Crystal & Space group & System & expt. & Functional & Remark & Average volume per atom [Å³ per atom] \\
\hline
RuIrGeTi & P4mm & - & - & MACE-MPA-0 (machine-learned potential) & - & 14.4 \\
α-Mg & - & under 0.5 GPa pressure & Mg (P63/mmc) at ambient pressure: volume 23.79 Å³/atom (diffraction) & PET-OMAD-S (machine-learned potential) & - & 22.1 \\
cubic LaH$_2$ & - & -0.5% biaxial strain parallel to (001) & unstrained LaH2 (Fm-3m): volume 15.00 Å³/atom (diffraction) & DFT-r2SCAN & - & 15.1 \\
SrCd$_2$Si$_2$ & P$\bar{3}$m1, trigonal & - & - & DFT-r2SCAN & - & 25.4 \\
CaO & - & -1.6% strain applied along the [111] axis & unstrained CaO (Fm-3m): volume 13.95 Å³/atom (298 K, diffraction) & DFT-PBE & - & 14.0 \\
cubic BaF2 & Fm-3m & - & volume 19.86 Å³/atom (diffraction) & PBEsol+D3 & - & 19.1 \\
4H-Ag & P6$_3$/mmc, hexagonal & under 7.5 GPa pressure & Ag (P63/mmc) at ambient pressure: volume 18.04 Å³/atom (diffraction) & MACE-MPA-0 (machine-learned potential) & - & 16.8 \\
NiB & Cmcm & -2.4% biaxial strain in the (100) plane & unstrained NiB (Cmcm): volume 8.02 Å³/atom (diffraction) & CHGNet 0.3.0 (machine-learned potential) & - & 8.0 \\
ordered Cd$_{0.5}$Zn$_{0.5}$Te & P$\bar{4}$m2, tetragonal & - & - & DFT-PBEsol & - & 31.0 \\
BaAuAs & P6$_3$/mmc, hexagonal & - & - & PET-OMAD-S (machine-learned potential) & - & 26.7 \\
Zr$_4$CN$_3$ & P4/mmm, tetragonal & - & - & DFT-r2SCAN & - & 12.3 \\
TiSiC$_2$ & R3m, rhombohedral & - & - & DFT-PBE & - & 11.8 \\
AgIn$_3$ & P$\bar{6}$m2, hexagonal & - & - & optB88-vdW & - & 25.1 \\
zinc-blende CdSe & - & - & CdSe (P63mc): volume 28.05 Å³/atom (diffraction) & Stillinger-Weber (force field) & - & 27.7 \\
hcp Cd & - & - & volume 21.59 Å³/atom (diffraction) & SevenNet-0 (machine-learned potential) & - & 23.0 \\
zinc-blende ZnS & - & +1% biaxial strain parallel to (001) & unstrained ZnS (F-43m): volume 19.09 Å³/atom (diffraction) & Stillinger-Weber (force field) & - & 19.9 \\
hexagonal LiO & - & under 1.5 GPa pressure & LiO (P63/mmc) at ambient pressure: volume 8.37 Å³/atom (diffraction) & DFT-PBEsol & - & 7.8 \\
zinc-blende GaAs & F-43m & -1.5% uniaxial strain along [110] & unstrained GaAs (F-43m): volume 22.59 Å³/atom (diffraction) & Tersoff (force field) & - & 22.4 \\
CdS & P6$_3$/mmc, hexagonal & - & CdS (F-43m): volume 24.81 Å³/atom (diffraction) & PET-OMat-S (machine-learned potential) & - & 21.2 \\
ZrTi$_2$C$_3$ & P$\bar{3}$m1, trigonal & - & - & DFT-r2SCAN & - & 11.1 \\
CsCl-type RhIn & Pm$\bar{3}$m, cubic & - & volume 16.32 Å³/atom (diffraction) & SevenNet-0 (machine-learned potential) & - & 17.0 \\
MoW3 & Fm-3m & - & - & LAK & - & 16.5 \\
RuAgCu$_2$ & P3m1, trigonal & - & - & DFT-PBE & - & 14.0 \\
NbTa$_2$VC$_4$ & P4/mmm, tetragonal & - & - & MACE-MPA-0 (machine-learned potential) & - & 10.8 \\
TiV2CN2 & P-6m2 & - & - & DFT-PBE & - & 9.3 \\
rock-salt PbSe & - & - & volume 28.45 Å³/atom (120 K, diffraction) & DFT-PBE & - & 29.9 \\
NaI & Fm$\bar{3}$m, cubic & - & volume 33.90 Å³/atom (diffraction) & DFT-PBEsol & - & 32.9 \\
ordered Ge$_{0.5}$Si$_{0.5}$C & P$\bar{6}$m2, hexagonal & -1% strain applied along the [1$\bar{1}$00] axis & - & r2SCAN+D3(BJ) & - & 14.9 \\
NaBr & Cmcm & - & NaBr (Fm-3m): volume 26.65 Å³/atom (305 K, diffraction) & PET-OMat-S (machine-learned potential) & doubtful: it relaxed to a cell whose proportions differ from the given one's by over 8% & 30.6 \\
Cu & Fm-3m & - & volume 11.81 Å³/atom (diffraction) & optB86b-vdW & - & 11.7 \\
alpha-Ca & - & +2% biaxial strain parallel to (111) & unstrained Ca (Fm-3m): volume 43.63 Å³/atom (299 K, diffraction) & MEAM (force field) & - & 44.5 \\
ZnSe & - & under 4 GPa pressure & ZnSe (F-43m) at ambient pressure: volume 22.55 Å³/atom (diffraction) & DFT-PBEsol & - & 21.1 \\